Crystal; Space group; Functional; ΔEf [eV per atom]; measured
α-silicon nitride; -; r²SCAN; -1.3; formation enthalpy = -828.7 kJ/mol (powder, 298.15 K, fluorine combustion calorimetry)
NiMnF₆; R3̄; PBE+U; -2.5; -
Hf₂IrGe; Amm2; r²SCAN; -0.9; -
LiBiCu₂F₈; I422; r²SCAN; -2.3; -